Computed values

Crystal, Symmetry, experiment, Functional, Computed minimum direct energy gap [eV]
barium yttrium tantalate, I4/m, "Ba2YTaO6 (Fm-3m): band gap 4.6 eV (powder, diffuse reflectance)", evGW0@r2SCAN, 5.491